Simulation summary

DFT (PBEsol) run on rock-salt NaCl (space group Fm-3m) finished: atomic volume = 22.0 Å³ per atom [measured: volume = 22.19 Å³/atom (diffraction)]
SevenNet-0+D3(BJ) (machine-learned potential) run on BaSrTi2O6 (space group P4/mmm) finished: atomic volume = 12.4 Å³ per atom
PET-OMat-S (machine-learned potential) run on TaPb2FeO6 (space group Fm-3m), (111) biaxial strain, ε = +1% finished: atomic volume = 12.9 Å³ per atom
DFT (PBE) run on BaSr2Ru3O9 (space group Cmmm) finished: atomic volume = 12.7 Å³ per atom